We ran PBEsol on NiRh2Hf (P4/mmm, No. 123) and found that its volume is 14 Å3/atom.
We ran HSE06 on GaInNa2Te4 (I-42m, No. 121) and found that its volume is 36 Å3/atom.
We ran GFN1-xTB (tight binding) on GaIn4P4As (I-4m2, No. 119) and found that its volume is 26 Å3/atom.
We ran MACE-MPA-0 (machine-learned potential) on Zn6Zr (Fm-3m, No. 225) and found that its volume is 19 Å3/atom.
We ran SCAN+rVV10 on SiO2 (P6322, No. 182) (uniaxial [0001] strain of +2.4%) and found that its volume is 16 Å3/atom. Experimentally, unstrained SiO2 (P3221) has a volume of 12.54 Å³/atom (diffraction).
We ran PET-MAD-S 1.6 (machine-learned potential) on InAg2Ca (Fm-3m, No. 225) (pressurized to 1.5 GPa) and found that its volume is 21 Å3/atom.
When Ca4BiTe2Br (I4/mmm) is calculated with PBEsol+D3, the volume is 30 Å3/atom.
We ran PBEsol on MoSc2N4 (Fddd, No. 70) and found that its volume is 13 Å3/atom.